Simulation summary

formula & space group & case & method & remark & result & measured \\
\hline
cubic CdMg$_{3}$O$_{4}$ & #221 & ε$_{biax}$ = -1% in the (001) plane & PBEsol & - & lowest zone-center optical phonon frequency (negative if imaginary) 128.3 cm-1; relative permittivity ε$_{r}$ (electronic contribution, averaged over directions) 3.926; directionally averaged long-wavelength refractive index 1.982; linear birefringence (e-ray index minus o-ray index) 0.008 & - \\
Sn4S3Se & - & sheet, +1.5% biaxial strain in its plane & HSE06@PBE & - & calculated minimum direct band gap 1.453 eV & - \\
trigonal Mn$_{2}$ScLuO$_{6}$ & #164 & - & PBE & - & DOS near E$_{F}$ (about ±0.2 eV) 0.130 states/eV per atom; spin polarization near the Fermi level -23.02 %; max. atomic spin moment m$_{s}$ 3.462 μB & - \\
CaBaO₂ & P6̄m2 & - & MACE-MPA-0 (machine-learned potential) & - & second-order elastic constant C$_{44}$ 2.47 GPa & - \\
FeTaO4 & P21/c & - & AM05 & doubtful & m$_{h}$* (harmonic average over directions) 0.963 m_0 & - \\
C15 Co$_{2}$Ti & - & - & PBEsol & - & crystallographic density D$_{x}$ 7.855 g/cm3; average distance from each atom to its closest neighbor 2.447 angstrom; a 6.544 angstrom; ⟨d$_{NN}$⟩ (Ti site, 16-fold coordination) 2.743 angstrom & a = 6.706 Å (Co2Ti(c), cubic) \\
monoclinic Mo$_{2}$NiMnO$_{8}$ & #12 & - & PBE+U & - & max. atomic spin moment m$_{s}$ 4.570 μB & - \\
BiSnSbTe$_{4}$ & - & 2D slab, ε$_{biax}$ = +3% in plane & PBE & - & average distance from each atom to its closest neighbor 3.136 angstrom; thickness d from the bottommost to the topmost atom 10.89 angstrom; distance from bismuth to the closest atom in its first coordination shell 3.103 angstrom; distance from Bi to its farthest first-shell neighbor 3.320 angstrom & - \\
tetragonal Zn$_{2}$Sn$_{2}$Se$_{3}$Te & #123 & - & LDA & - & E$_{f}$ -0.27 eV/atom & - \\
LaFe5 & P6/mmm & - & vdW-DF-C09 & - & V/N 14.3 Å³ per atom & - \\
B5NP2As2 & R3m & - & PBEsol & - & E$_{f}$ -0.11 eV/atom & - \\
rhombohedral Li$_{3}$AgSe$_{2}$ & #166 & - & PBE & - & E$_{f}$ -0.74 eV/atom & - \\
cubic mercuric telluride & #216 & - & PBEsol & - & V/N 34.8 Å³ per atom & volume 33.70 Å³/atom (diffraction) \\
HfTiB2 & Pmc21 & -1.5% biaxial strain in the (001) plane & PBEsol & - & DOS near E$_{F}$ (about ±0.2 eV) 0.493 states/eV per atom; ΔE vs. the undeformed cell 7.847 meV atom⁻¹; average in-plane stress (σ$_{xx}$ + σ$_{yy}$)/2 (tensile > 0) -7.404 GPa & - \\
monoclinic SnGe$_{2}$Si$_{3}$N$_{8}$ & #6 & ε$_{biax}$ = +2.4% in the (010) plane & r²SCAN & - & V/N 12.4 Å³ per atom & - \\
monoclinic Mo$_{3}$W$_{5}$ & #3 & at 4 gigapascals & rSCAN & - & DOS near E$_{F}$ (about ±0.2 eV) 0.457 states/eV per atom & - \\
CdHgSeTe & P3m1 & - & PBEsol & without LO-TO splitting & highest Γ-point phonon frequency 174 cm-1 & - \\
cubic RbCsO & #216 & ε$_{biax}$ = -1.5% in the (001) plane & PBEsol & doubtful & m$_{h}$* (harmonic average over directions) 2.194 m_0 & - \\
monoclinic ZrBr$_{4}$ (zirconium(IV) bromide) & #13 & - & TPSS & - & calculated band gap E$_{g}$ 2.87 eV & - \\
CrB-type CaSi & Cmcm & at 4 GPa & PET-OMat-S (machine-learned potential) & without LO-TO splitting & highest Γ-point phonon frequency 410 cm-1 & CaSi (Cmcm): highest zone-centre phonon 355.9 cm⁻¹ (film, micro-Raman at room temperature) \\
trigonal Pt$_{3}$TeSe$_{5}$ & #156 & - & optB86b-vdW & - & E$_{f}$ -0.36 eV/atom & - \\
trigonal AlInCu$_{2}$Se$_{4}$ & #164 & - & r2SCANh & - & calculated minimum direct band gap 1.728 eV & - \\
rhombohedral PtMgSr$_{3}$O$_{6}$ & #167 & -2.4% strain applied along the [1$\bar{1}$00] axis & PBE & - & mean transverse strain ε$_{trans}$ 0.643 % & - \\
hexagonal SnSc$_{2}$CdO$_{6}$ & #187 & at 9 gigapascals & r²SCAN & - & a 3.495 angstrom; lattice parameter c 11.75 angstrom; crystallographic density D$_{x}$ 5.573 g/cm3; average distance from each atom to its closest neighbor 2.016 angstrom & - \\
rhombohedral Cd$_{6}$As$_{3}$Bi & #166 & - & MACE-MPA-0 (machine-learned potential) & - & second-order elastic constant C$_{44}$ 4.78 GPa & - \\
cubic strontium tin oxide & - & - & PBE & - & V/N 13.8 Å³ per atom & SrSnO3 (Pnma): volume 13.07 Å³/atom (diffraction) \\
trigonal Al$_{3}$PAs$_{2}$ & #156 & -2% strain applied along the [11$\bar{2}$0] axis & MACE-MPA-0 (machine-learned potential) & - & ΔE vs. the undeformed cell 2.906 meV atom⁻¹; tension-positive uniaxial stress -2.061 GPa & - \\
rock-salt indium(III) nitride & #225 & +1.5% strain applied along the [001] axis & PBEsol & - & V/N 12.6 Å³ per atom & unstrained InN (P63mc): volume 15.39 Å³/atom (diffraction) \\
HfZrN2 & P4/nmm & +1% biaxial strain in the (001) plane & PBE & - & a 3.259 angstrom; lattice parameter c 9.102 angstrom; crystallographic density D$_{x}$ 10.23 g/cm3; average distance from each atom to its closest neighbor 2.254 angstrom; distance from hafnium to the closest atom in its first coordination shell 2.232 angstrom; distance from Hf to its farthest first-shell neighbor 2.305 angstrom & - \\
β-LiAsSe$_{2}$ & - & - & HSE06@PBE & - & calculated band gap E$_{g}$ 1.20 eV & band gap 1.11 eV (powder) \\
tetragonal Al$_{2}$Ga$_{3}$Sb$_{5}$ & #119 & - & LDA & doubtful: the gap is so narrow that the bands may be crossed or inverted & calculated minimum direct band gap 0.039 eV & Al0.4Ga0.6Sb (alloy, F-43m): band gap 1.16 eV (300 K, cast ingot, p-type 8.6e17 to 2.8e18 cm-3, optical) \\
rhombohedral Nb$_{3}$Zr$_{2}$C$_{2}$N$_{3}$ & #160 & at 3 gigapascals & r2SCAN+rVV10 & - & DOS near E$_{F}$ (about ±0.2 eV) 0.323 states/eV per atom & - \\